Computed values

Formula & Space group & System & Functional & Remark & Result & expt. \\
\hline
clinoenstatite (MgSiO3) & P21/c & +1.6% biaxial strain in the (010) plane, other dimensions held & mBJ & - & effective mass of electrons 0.49 m0 & - \\
ZB InP & - & - & PBE & - & V/N 26.5 A^3/atom & volume 25.27 Å³/atom (diffraction) \\
Cs3BrI2 & C2/m & at 3 GPa & PBEsol & - & V/N 37.4 A^3/atom & - \\
scheelite-type NaReO$_4$ & - & +3.6% (001) biaxial strain, out-of-plane dimension fixed & HSE06@PBE & - & calculated E$_{gap}$ 5.34 eV & - \\
Ga5AlP6 & Pm & - & LDA & - & harmonic mean of the directional hole effective masses 0.211 m0 & - \\
Ni2Co3AgAl6 & P-3m1 & - & PBEsol & doubtful: it includes the strain energy of another functional's geometry & enthalpy of formation -0.46 eV atom⁻¹ & - \\
Li$_4$Cl$_3$Br & Cmmm & uniaxial strain ε = -1% along [100] & revPBE & - & lowest Γ-point phonon frequency excluding acoustic modes (imaginary reported as negative) 69.95 cm^-1 & - \\
HfTiS4 & P-3m1 & -1% biaxial strain in the (0001) plane & optB88-vdW & - & calculated minimum direct band gap 0.471 eV & - \\
GeSiO4 & I41md & +1.5% uniaxial strain along [001] & PBEsol & - & effective mass of electrons 0.33 m0 & - \\
Ga3AlN4 & P3m1 & - & PBEsol & - & unit cell dimension a 3.164 angstrom; unit-cell parameter c 20.55 angstrom; ρ 5.446 g/cm3; avg. NN distance r$_{NN}$ 1.925 angstrom & - \\
NiPdSi$_2$ & P2$_1$ & - & PET-OMat-S (machine-learned potential) & - & enthalpy of formation -0.34 eV atom⁻¹ & - \\
Cd$_5$S$_3$Te$_2$ & I-4m2 & - & PBE & - & unit cell dimension a 4.409 angstrom; unit-cell parameter c 30.69 angstrom; ρ 5.084 g/cm3; avg. NN distance r$_{NN}$ 2.667 angstrom & - \\